{"formula": "GdO₂SbTh", "sg": "Cmce, no. 64", "xc": "r2SCAN", "largest atomic moment [μB]": 6.87, "magnetisation [T]": 0.00, "lead of parallel spins over the best other order [meV per magnetic atom]": -4}
{"formula": "LiLuS2", "sg": "R-3m", "xc": "r2SCAN+rVV10", "volume [Å³ per atom]": 19.1}
{"formula": "K3SeS2", "sg": "Immm", "xc": "HSE06", "calculated least direct gap [eV]": 2.40}
{"formula": "H₃Mn₄O₈", "sg": "P1, no. 1", "xc": "r2SCAN+U", "calculated band gap [eV]": 1.11}
{"formula": "O₈PbSn₃", "sg": "Pmmm, no. 47", "xc": "r2SCAN+rVV10", "magnetic moment [μB per atom]": 0.00}
{"formula": "CrF₅NbO", "sg": "P1, no. 1", "xc": "r2SCAN+U", "magnetic moment [μB per atom]": 0.00}
{"formula": "BO₃Sb", "sg": "P2₁, no. 4", "xc": "r2SCAN+D4", "volume [Å³ per atom]": 13.9}
{"formula": "Ba₂H₄N₂S", "sg": "C2/m, no. 12", "xc": "r2SCAN", "density [g/cm³]": 3.54, "cohesive energy [eV/atom]": 3.88}
{"formula": "Ca2AuN", "sg": "Cmcm", "xc": "r2SCAN", "magnetic moment [μB per atom]": 0.00}
{"formula": "AcAg₂As₄La", "sg": "Cm, no. 8", "xc": "PET-MAD, harmonic (on a structure that the potential relaxed and DFT didn't)", "lowest optical phonon at Γ (negative if imaginary) by a learned potential [cm⁻¹]": 48, "highest phonon at Γ without the LO shift by a learned potential [cm⁻¹]": 173, "lowest phonon among the waves that double the cell (negative if imaginary) by a learned potential [cm⁻¹]": 27, "most imaginary phonon (negative, or 0 if there is none) by a learned potential [cm⁻¹]": 0, "top of the phonon spectrum by a learned potential [cm⁻¹]": 187, "mean phonon frequency by a learned potential [cm⁻¹]": 109}
{"formula": "Ba₃S₅Ti", "sg": "I4/mcm, no. 140", "expt.": "volume 27.40 Å³/atom (diffraction)", "xc": "PBE", "volume [Å³ per atom]": 28.1}
{"formula": "AgNiCl4", "sg": "P2/m", "xc": "r2SCAN+U+rVV10", "formation energy [eV per atom]": -0.73}
{"formula": "CoEr₂Ge₂", "sg": "C2/m, no. 12", "xc": "r2SCAN", "density [g/cm³]": 9.37, "energy above competing phases [meV/atom]": 15, "states at Fermi level [per eV per atom]": 0.48}
{"formula": "ilmenite BiNaO₃", "xc": "PBE", "formation energy [eV per atom]": -1.15}
{"formula": "Re₄Si₂Ti₃", "sg": "P-6, no. 174", "xc": "r2SCAN", "density [g/cm³]": 11.78, "energy above competing phases [meV/atom]": 230, "cohesive energy [eV/atom]": 6.36, "states at Fermi level [per eV per atom]": 1.05}
{"formula": "Br₂K₄S", "sg": "R-3m, no. 166", "xc": "r2SCAN+rVV10", "density [g/cm³]": 2.40, "energy above competing phases [meV/atom]": 64, "cohesive energy [eV/atom]": 3.00}